formula & symmetry & case & observed & functional & remark & result \\
\hline
PtSeTe & #156 & - & - & r²SCAN+D3(BJ) & - & lattice parameter along the a axis 3.903 angstrom; lattice parameter c 5.099 angstrom \\
TaNbC2 & P-6m2 & - & - & PBE & - & lattice parameter along the a axis 3.705 angstrom; lattice parameter c 4.429 angstrom; theoretical density 9.394 g/cm3; mean nearest-neighbor separation 2.139 angstrom; shortest nearest-neighbor distance 2.139 angstrom \\
TiTaCo2Si2 & Pmn21 & - & - & PBEsol & - & lattice parameter along the a axis 3.640 angstrom; cell parameter along the b axis 6.112 angstrom; lattice parameter c 6.896 angstrom; theoretical density 8.720 g/cm3; mean nearest-neighbor separation 2.369 angstrom; shortest nearest-neighbor distance 2.255 angstrom \\
InGaAlP$_{3}$ & #156 & - & - & PBE & - & lattice parameter along the a axis 3.996 angstrom; lattice parameter c 9.821 angstrom \\
NiCu & #187 & Co-for-Cu substitution, 5.56% Co & - & PBEsol & - & lattice parameter along the a axis 2.471 angstrom; lattice parameter c 4.083 angstrom; average distance from the impurity site to the 12 nearest atoms 2.468 angstrom; change in cell volume per atom -0.059 % \\
Hf$_{2}$TiMoSi$_{4}$ & #6 & Sn-for-Si substitution (site 4 of 4), 1 in 16 & - & PBE & - & lattice parameter along the a axis 5.119 angstrom; cell parameter along the b axis 3.794 angstrom; lattice parameter c 6.697 angstrom; average distance from the impurity site to the 9 nearest atoms 2.771 angstrom; change in cell volume per atom 2.374 % \\
ZrTi7N4 & Amm2 & - & - & PBE & - & lattice parameter along the a axis 6.144 angstrom; cell parameter along the b axis 7.013 angstrom; lattice parameter c 7.181 angstrom \\
Ta2O5 & Pmmn & - & Ta2O5 (rhombic): density = 8.2 g/cm³ & PBEsol & - & lattice parameter along the a axis 3.838 angstrom; cell parameter along the b axis 12.99 angstrom; lattice parameter c 3.869 angstrom; theoretical density 7.606 g/cm3; mean nearest-neighbor separation 1.913 angstrom; shortest nearest-neighbor distance 1.880 angstrom \\
Nb$_{6}$InSn & #200 & Al-for-Sn substitution, 1 in 4 & - & PBE & - & lattice parameter along the a axis 5.304 angstrom; average distance from the impurity site to the 12 nearest atoms 2.888 angstrom; change in cell volume per atom -0.787 % \\
ordered Sn$_{0.1}$Ge$_{0.7}$Si$_{0.2}$ & #160 & Ga-for-Si substitution (next to 4 Ge), 25% Ga & - & PBEsol & - & lattice parameter along the a axis 4.025 angstrom; lattice parameter c 50.08 angstrom; average distance from the impurity site to the 4 nearest atoms 2.459 angstrom; change in cell volume per atom 0.550 % \\
TiTaVSi$_{6}$ & #3 & - & - & r2SCAN & - & lattice parameter along the a axis 4.666 angstrom; cell parameter along the b axis 6.474 angstrom; lattice parameter c 4.688 angstrom; theoretical density 6.049 g/cm3; mean nearest-neighbor separation 2.513 angstrom; average distance between V and its 10 nearest neighbours 2.631 angstrom \\
TaSeTe & #160 & Bi-for-Se substitution, 8.33% Bi & - & PBE+D3(BJ) & - & lattice parameter along the a axis 3.557 angstrom; lattice parameter c 19.61 angstrom; average distance from the impurity site to the 3 nearest atoms 2.927 angstrom; change in cell volume per atom 2.244 % \\
CoV$_{2}$O$_{6}$ & #12 & - & a = 9.25, b = 3.503, c = 6.617 Å (room-temperature X-ray powder diffraction, on the paper's own axes) & PBEsol & doubtful: this method may have relaxed the cell to another structure than the given one & lattice parameter along the a axis 9.811 angstrom; cell parameter along the b axis 3.270 angstrom; lattice parameter c 6.977 angstrom \\
ordered In$_{0.25}$Ga$_{0.75}$Te & #156 & Cl-for-Te substitution (site 2 of 4), 6.25% Cl & - & PBE+D3(BJ) & - & lattice parameter along the a axis 4.136 angstrom; lattice parameter c 16.70 angstrom; average distance from the impurity site to the 3 nearest atoms 2.627 angstrom; change in cell volume per atom -0.369 % \\
β-AlGaO$_{3}$ & - & - & - & PBE & - & lattice parameter along the a axis 12.28 angstrom; cell parameter along the b axis 3.026 angstrom; lattice parameter c 5.765 angstrom; theoretical density 4.611 g/cm3; mean nearest-neighbor separation 1.820 angstrom; β (conventional cell) 103.3 deg \\
HfZr$_{2}$N$_{3}$ & #139 & - & - & PBE & - & lattice parameter along the a axis 3.237 angstrom; lattice parameter c 13.74 angstrom; theoretical density 9.298 g/cm3; mean nearest-neighbor separation 2.259 angstrom; shortest nearest-neighbor distance 2.228 angstrom \\
LuBi$_{2}$O$_{4}$Cl & #123 & Ti-for-Bi substitution, 25% Ti & - & PBE & - & lattice parameter along the a axis 3.815 angstrom; lattice parameter c 8.911 angstrom; average distance from the impurity site to the 4 nearest atoms 1.947 angstrom; change in cell volume per atom -3.320 % \\
ZnGeCSe & I212121 & Ga substituting for Ge, under +3% of biaxial strain in the (100) plane (on the ordered crystal's own axes), 25% Ga & - & PBEsol & - & lattice parameter along the a axis 4.748 angstrom; cell parameter along the b axis 5.256 angstrom; lattice parameter c 10.92 angstrom; change in cell volume per atom -0.004 % \\
Sn$_{2}$Si$_{5}$Ge$_{7}$ & #8 & - & - & r2SCAN & - & lattice parameter along the a axis 6.985 angstrom; cell parameter along the b axis 4.032 angstrom; lattice parameter c 23.27 angstrom \\
ZrTi3Si4 & Pm & Al substituting for Si (site 1 of 4), 3.12% Al & - & PBEsol & - & lattice parameter along the a axis 5.064 angstrom; cell parameter along the b axis 3.665 angstrom; lattice parameter c 6.602 angstrom; average distance from the impurity site to the 9 nearest atoms 2.642 angstrom; change in cell volume per atom 0.399 % \\
PtBi2 & P31m & Au substituting for Pt, 1 in 9 & - & PBE & - & lattice parameter along the a axis 6.684 angstrom; lattice parameter c 6.313 angstrom; average distance from the impurity site to the 8 nearest atoms 2.957 angstrom; change in cell volume per atom 0.312 % \\
NbSiAs & #129 & - & a = 3.491, c = 7.899 Å (diffraction) & PBEsol & - & lattice parameter along the a axis 3.475 angstrom; lattice parameter c 7.877 angstrom; theoretical density 6.840 g/cm3; mean nearest-neighbor separation 2.595 angstrom; shortest nearest-neighbor distance 2.457 angstrom \\
CdHgZn$_{2}$S$_{4}$ & #156 & Sb-for-Zn substitution (site 2 of 2), 1 in 8 & - & r2SCAN & - & lattice parameter along the a axis 4.031 angstrom; lattice parameter c 13.22 angstrom; average distance from the impurity site to the 4 nearest atoms 2.711 angstrom; change in cell volume per atom 3.414 % \\
Au & Fm-3m & - & a = 4.079 Å (fcc, 298 K, X-ray diffraction), density = 19.3 g/cm³ (pure) & PBEsol & - & lattice parameter along the a axis 4.078 angstrom; theoretical density 19.29 g/cm3; mean nearest-neighbor separation 2.883 angstrom; shortest nearest-neighbor distance 2.883 angstrom \\
Si$_{2}$N$_{2}$O & #36 & - & a = 8.891, b = 5.478, c = 4.83 Å (diffraction, on the paper's own axes), density = 2.84 g/cm³ (sinoite, calculated from X-ray cell) & LDA & - & lattice parameter along the a axis 8.887 angstrom; cell parameter along the b axis 5.495 angstrom; lattice parameter c 4.844 angstrom; theoretical density 2.813 g/cm3; mean nearest-neighbor separation 1.662 angstrom; shortest nearest-neighbor distance 1.625 angstrom \\
rock-salt YSb & Fm-3m & Sr substituting for Y, 1 in 16 & - & PBE & - & lattice parameter along the a axis 6.234 angstrom; average distance from the impurity site to the 6 nearest atoms 3.200 angstrom; change in cell volume per atom 1.330 % \\
orthorhombic tridymite (SiO$_{2}$) & #20 & - & a = 5.034, b = 8.755, c = 8.212 Å (diffraction, on the paper's own axes) & PBEsol & - & lattice parameter along the a axis 4.982 angstrom; cell parameter along the b axis 8.839 angstrom; lattice parameter c 8.313 angstrom \\
GaAl3B2P6 & Cm & - & - & PBE & - & lattice parameter along the a axis 13.71 angstrom; cell parameter along the b axis 3.612 angstrom; lattice parameter c 8.767 angstrom; theoretical density 2.836 g/cm3; mean nearest-neighbor separation 2.151 angstrom; β (conventional cell) 105.0 deg \\
ZnBi$_{2}$Se$_{4}$ & - & As-for-Se substitution (next to 3 Zn) in a sheet, 25% As & - & PBEsol & - & lattice parameter along the a axis 3.944 angstrom; vertical distance between the top and bottom atoms 10.11 angstrom; average distance from the impurity site to the 3 nearest atoms 2.628 angstrom; relative change in area per atom -3.529 % \\
ordered Ga$_{0.5}$Al$_{0.5}$N & #156 & Sc-for-Al substitution (site 1 of 3), 1 in 12 & - & PBE & - & lattice parameter along the a axis 3.190 angstrom; lattice parameter c 15.46 angstrom; average distance from the impurity site to the 4 nearest atoms 2.056 angstrom; change in cell volume per atom 1.448 % \\
GaSe & - & nanosheet & - & PBE & - & lattice parameter along the a axis 3.824 angstrom; vertical distance between the top and bottom atoms 4.831 angstrom \\
YSc4N5 & R-3m & C substituting for N (site 2 of 3), 20% C & - & PBEsol & - & lattice parameter along the a axis 3.225 angstrom; lattice parameter c 40.16 angstrom; average distance from the impurity site to the 6 nearest atoms 2.334 angstrom; change in cell volume per atom 2.249 % \\